BiF3 (Pnma) | r2SCAN | volume 13.9 Å³/atom; vs observed: BiF3 (Fm-3m): volume 12.10 Å³/atom (295 K, diffraction)
Ba2TiPoO6 (#146) | r2SCAN+rVV10 | volume 14.7 Å³/atom
Na2Ni3MnO8 (#12) | r2SCAN | volume 11.1 Å³/atom
NaFe2As2 (#139) | PBE | volume 18.0 Å³/atom
K2SnBi (#57) | r2SCAN | volume 37.4 Å³/atom
K2Cu2HfS4 (#132) | PBE | volume 23.8 Å³/atom
RbCu3O2 (#164) | r2SCANh | volume 19.6 Å³/atom
HgAl2O4 (#227) | PBE | volume 11.2 Å³/atom
Eu2HF3 (Pn-3m) | r2SCAN | volume 16.1 Å³/atom
Rh3Pt (#139) | r2SCAN | volume 14.1 Å³/atom
Ca2AgBiS4 (#11) | r2SCAN | volume 22.8 Å³/atom
La2SnS5 (#55) | r2SCAN+rVV10 | volume 22.5 Å³/atom